DFT results

We ran HSE06 hybrid DFT on rhombohedral TlPb6MnFeSi6O21 (space group R-3) and found that its calculated minimum direct energy gap is 2.98 eV.
We ran r2SCAN meta-GGA on Ba4FeZnN2 (space group P4/mmm) and found that its intermediate principal plasma energy normalized to the largest is 1, its flat-surface solar absorptance is 59 %, its light transmittance τv of a layer of thickness 10 nm under daylight illumination is 45 %, its negative of the ratio of the real to the imaginary part of the permittivity at 633 nm is 0.00, its optical reflectivity at a wavelength of 633 nm is 41 % and its reflectivity difference ΔR between polarisations at λ = 633 nm is 6 points.
When ZnAlSbTe (space group R3m) is calculated with AMSET without the carriers' screening of phonons (r2SCAN's bands fitted to HSE06's, with spin-orbit coupling), the relative contribution of polar optical phonons to hole scattering in the pure crystal at 900 K is 86 %, the thermoelectric power factor (PF) anisotropy ratio, best/worst axis, with hole doping optimized for the best axis (AMSET, T = 900 K) is 1.4, the maximum p-type power factor along the best axis at 900 K from AMSET is 24.8 μW/(cm K²), the σ (p = 10¹⁹ cm⁻³, 900 K, AMSET) is 51 S/cm and the hole mobility at p = 10¹⁹ cm⁻³ and 900 K (AMSET) is 32 cm²/(V s).
When cubic aluminum nitride (space group P4332) is calculated with G₀W₀@r2SCAN, the lowest direct Eg^QP (G0W0 from r2SCAN) is 2.21 eV and the lowest direct bandgap relative to the fundamental bandgap (one-shot GW from r2SCAN) is 0.00 eV. When AlN (F-43m) is measured, the smallest direct gap is 5.93 eV (film, spectroscopic ellipsometry).
When rhombohedral NbVO2 (space group R-3m) is calculated with Meep, on r2SCAN, the dense-line contrast of the mask is 97.3 % and the best focus (BF) difference between two pitches on the photomask is 6.8 nm.
We ran r2SCAN meta-GGA on orthorhombic Bi2PtAuO7(001) (space group Imma) and found that its specific surface energy is 0.63 J m-2.
When Cs4HgGa12Sb6P4 (space group R3) is calculated with r2SCAN meta-GGA, the atomic volume is 26.6 A^3/atom.
We ran G₀W₀@r2SCAN, with spin-orbit coupling where it matters, averaged at 300 K, over all directions on BiMgZnSc3S8 (space group R3m) (start: r²SCAN, carriers: holes) and found that its average hole effective mass (G0W0) is 0.90 m₀.
We ran r2SCAN meta-GGA on tetragonal NiCu5Zn2 (space group I4/mmm) and found that its net magnetic moment μ is 0.00 μ_B/atom.
We ran HSE06 hybrid DFT on rhombohedral ZnBe4Te4Se (space group R3m) (temperature: 300) and found that its lattice thermal cond. κ_latt ∥ c (T = 300 K, HSE06, Boltzmann eq.) is 18.88 W/mK.
We ran Boltzmann equation in r2SCAN on rhombohedral MgNi3O7 (space group R-3) (temperature: 300) and found that its r2SCAN BTE lattice thermal conductivity at 300 K, averaged over x, y and z is 34.65 W/mK, its r2SCAN phonon thermal conductivity κph in the direction of poorest heat conduction at 300 K is 6.70 W/mK, its r2SCAN anisotropy ratio (max/min) of the lattice thermal conductivity κL at 300 K is 7.3, its mode-averaged phonon linewidth normalized by frequency at 300 K with the r2SCAN meta-GGA is 0.6 % and its Wigner coherence term as a fraction of the total lattice thermal conductivity at 300 K (r2SCAN, Boltzmann transport) is 1.34 %.
When ZnSn2O5 (space group Pmn21) is calculated with HSE06 hybrid DFT, the formation energy from the elements is -1.63 eV atom⁻¹.